Compound  Space group  System  expt.  Method  Calculated bandgap energy [eV]
Mg$_3$P$_2$ (magnesium phosphide)  P$\bar{3}$m1  -  Mg3P2 (Ia-3): band gap = 1.6 eV (approximate value)  PBE+D3  1.20
SnNb$_2$S$_6$  P$\bar{3}$m1  at the lattice parameters of SnPt$_2$S$_6$  -  DFT-LDA  0.00
BaPbP  P-6m2  -  -  r2SCAN meta-GGA  0.00
Cs2NaBiI6  P4/mmm  P4/mmm ordering, 67% unlike pairs  -  HSE06 hybrid DFT  1.33
LiVSe$_2$  R$\bar{3}$m  -  -  DFT (PBE)  0.00
ReSSe  P$\bar{1}$  biaxial ε$_∥$ = +2%, (001) plane  unstrained ReSSe (alloy, P-1): optical gap = 1.39 eV (exciton peak in optical absorption)  HSE06@PBE  1.50
RuRh$_2$Co$_3$  P3m1  -  -  PW91  0.00
tetragonal perovskite PTO  -  -  -  HSE06 hybrid DFT  2.90